crystal  symmetry  method  V/N [Å³/atom]  measured
trigonal dibismuth tritelluride (Bi2Te3)  P-3m1  r²SCAN+rVV10  36  Bi2Te3 (R-3m): volume = 33.95 Å³/atom (diffraction)
KCu3O2  P-3m1  r²SCAN+rVV10  17  -
LiHB2O4  Pc  DFT-PBE  7  -
tetragonal PtMnY  P4/nmm  DFT-r2SCAN  20  -